Simulation summary

PET-MAD-S 1.6 (machine-learned potential) run on NaZnSb (P-6m2) finished: volume per atom = 27.1 A^3/atom [lab value: NaZnSb (P4/nmm): volume 24.61 Å³/atom (diffraction)]
r2SCAN+D3(BJ) run on Ba2CaSrNb2O9 (P-3m1) (remark: doubtful) finished: directionally averaged hole effective mass (harmonic mean) = 1.864 m_e